First-principles data

Co₃FeB₄ in No. 6 / PBEsol+SOC / net magnetization: 0.11 μB per atom
FeNi2Ga in P4/mmm, at 7.5 GPa / mTASK / net magnetization: 0.94 μB per atom; vs observed: FeNi2Ga (orthorhombic martensite) at ambient pressure: saturation moment per atom = 0.792 μB (5 K)
Al₃Co₄Ti in No. 139 / r²SCAN+rVV10 / formation energy from the elements: -0.58 eV/atom
ordered Hf₀.₅Ti₂.₅C₂ in No. 156, at 8 gigapascals / r²SCAN+SOC / density of electronic states g(E) within roughly 0.2 eV on either side of the Fermi level: 0.294 states/eV per atom
CdPt4Zn3 in I4/mmm / MACE-MPA-0 (machine-learned potential) / compression modulus: 161 GPa
VNbSe₄ in No. 6 / HSE06+D3(BJ) / cell volume per atom: 19.9 Å3/atom
titanium(IV) telluride (TiTe₂) in No. 12 / rev-vdW-DF2 / calculated energy gap: 0.00 eV; vs observed: TiTe2 (P-3m1): band gap = 0 eV (metallic, no gap)
InSiTe₃ in No. 162 / vdW-DF-C09 / calculated energy gap: 0.44 eV